First-principles data

| Formula | Space group | Case | Functional | Remark | top zone-centre optical mode [cm^-1] | experimental value |
|---|---|---|---|---|---|---|
| WTiBaO6 | P312 | - | DFT-HSE06 | without LO-TO splitting | 826 | - |
| In2V2N | R-3m | - | PET-MAD-S 1.6 (machine-learned potential) | without LO-TO splitting | 545 | - |
| B2 MgAu | - | - | HSE12+SOC | without LO-TO splitting | 202 | - |
| In4CN2O | I-42m | - | DFT-PBEsol | without LO-TO splitting | 637 | - |
| WNbSiC3 | P3m1 | -0.8% biaxial strain in the (10-10) plane | DFT-PBEsol | without LO-TO splitting | 756 | - |
| BeHgS2 | R3m | - | PET-OMAD-S (machine-learned potential) | without LO-TO splitting | 591 | - |
| AlCu2Ni2 | I4/mmm | +2% biaxial strain in the (001) plane | DFT-r2SCAN | without LO-TO splitting | 330 | - |
| Si2CN4 | Aea2 | +1.2% uniaxial strain along [100] | DFT-HSE06 | without LO-TO splitting | 2357 | - |
| HfSi2GeO8 | Cmm2 | - | DFT-PBEsol | without LO-TO splitting | 882 | - |
| iron palladium (FePd) | I41/amd | +0.5% biaxial strain in the (001) plane | DFT-HSE06 | without LO-TO splitting | 240 | - |
| Sn3Cd3S4Se2 | P3m1 | - | DFT-PBEsol | without LO-TO splitting | 240 | - |
| In2Ag2MgSr | P-3m1 | +1.5% shear strain between [1-100] and [0001] | DFT-HSE06 | without LO-TO splitting | 179 | - |
| beta-GaSe | P63/mmc | - | PBEsol+D3(BJ) | without LO-TO splitting | 314 | highest zone-centre phonon 306.4 cm⁻¹ (hexagonal layered (beta), single crystal, Raman scattering) |
| Zn2LiNaAg2Se4 | C222 | - | DFT-PBEsol | without LO-TO splitting | 430 | - |
| Rb2KIrO6 | Fm-3m | - | SevenNet-0 (machine-learned potential) | without LO-TO splitting | 713 | - |
| La4O | Pm-3m | -1.6% biaxial strain in the (110) plane | PET-OMat-S (machine-learned potential) | without LO-TO splitting | 276 | - |
| Zn2GeSiN4 | I-4 | - | DFT-r2SCAN | without LO-TO splitting | 835 | - |
| RhSbSe | P213 | at 10 GPa | DFT-HSE06 | without LO-TO splitting | 286 | - |
| 3R-moly disulfide | R3m | +2% uniaxial strain along [1-100] | PET-MAD-S 1.6+D3(BJ) (machine-learned potential) | without LO-TO splitting | 435 | unstrained MoS2 (P63/mmc): highest zone-centre phonon 470 cm⁻¹ (300 K, infrared reflectivity) |
| Ti6N | P-31m | +1% biaxial strain in the (0001) plane | PET-OMat-S (machine-learned potential) | without LO-TO splitting | 537 | - |
| caesium nitrate (CsNO3) | R32 | - | SevenNet-0 (machine-learned potential) | without LO-TO splitting | 1320 | - |
| VZnN2 | R-3m | - | DFT-HSE06 | without LO-TO splitting | 707 | - |
| CuGdOSe | P4/nmm | +1.5% uniaxial strain along [100] | DFT-PBEsol | without LO-TO splitting | 491 | - |
| NiPtCo2Cu2 | P4/mmm | +0.5% biaxial strain in the (001) plane | EAM (force field) | without LO-TO splitting | 285 | - |